1. CuZr2Sb3 (space group P-4m2), substitutional silicon impurity at the antimony site (5-fold site), 16.7% Si-doped: DFT (PBEsol) (remark: doubtful) c-axis lattice parameter 8.634 Å
2. NbVMoO8 (space group Cm): r2SCAN meta-GGA (remark: doubtful: two programs disagree under PBEsol) c-axis lattice parameter 3.962 Å
3. YLuF6 (space group P2/m), Hf substituting for Y, 1 in 4: DFT (PBEsol) c-axis lattice parameter 6.645 Å, ΔV_atom/V_atom -1.626 %
4. rhombohedral KNbO3 (space group R3m), Cl substituting for O, 8.33% Cl: DFT (PBE) c-axis lattice parameter 7.251 Å, average distance from the dopant site to its nearest neighbor 2.575 Å, ΔV_atom/V_atom 8.235 %
5. GeSb2Se2Te2 (space group R3m), P substituting for Se (6-fold site), 1 in 8: r2SCAN+rVV10 (remark: doubtful) c-axis lattice parameter 40.77 Å
6. bismuth(III) telluride (Bi2Te3) (space group R-3m), substitutional lead impurity at the bismuth site, 25% Pb-doped: PBE+D3(BJ) (remark: doubtful) c-axis lattice parameter 30.33 Å
7. MgGa3 (space group P63/mmc), substitutional aluminum impurity at the magnesium site, sublattice concentration 1/6: r2SCAN meta-GGA (remark: doubtful) c-axis lattice parameter 4.847 Å
8. Ga4TeSe3 (space group P3m1), Sb substituting for Te, 1 in 4: PBE+D3(BJ) (remark: doubtful) c-axis lattice parameter 16.23 Å
9. InBP2 (space group P-4m2), substitutional zinc impurity at the indium site, sublattice concentration 1/8: DFT (PBE) (remark: doubtful) c-axis lattice parameter 5.600 Å
10. LiRuF6 (space group R-3): DFT (PBE) c-axis lattice parameter 13.63 Å; vs experiment: a = 5.074, c = 13.524 Å (299 K, synchrotron powder XRD)
11. BZO (BaZrO3) (space group P4/mmm), substitutional chlorine impurity at the oxygen site (site 1 of 2), 16.7% Cl-doped, under +1.5% (001) epitaxial strain: DFT (PBE) (remark: doubtful) c-axis lattice parameter 4.353 Å, ΔV_atom/V_atom 3.578 %
12. cinnabar mercuric telluride, substitutional vanadium impurity at the mercury site, sublattice concentration 1/12: DFT (PBE) (remark: doubtful) c-axis lattice parameter 10.67 Å, ΔV_atom/V_atom -1.942 %
13. HfPt3Se4Te4 (space group P3m1): r2SCAN+D3(BJ) (remark: doubtful) c-axis lattice parameter 5.838 Å
14. ordered Zr0.5Ti0.5S2 (space group Pmmn): DFT (PBE) (remark: doubtful) c-axis lattice parameter 17.32 Å
15. K4HgP2 (space group R-3m), substitutional barium impurity at the potassium site (10-fold site), sublattice concentration 1/16: r2SCAN meta-GGA (remark: doubtful) c-axis lattice parameter 27.07 Å
16. SnSSe (space group I41md), In substituting for Sn, 1 in 8: r2SCAN meta-GGA c-axis lattice parameter 10.74 Å, average nearest-neighbor distance at the 6-coordinate dopant site 2.703 Å, ΔV_atom/V_atom -0.207 %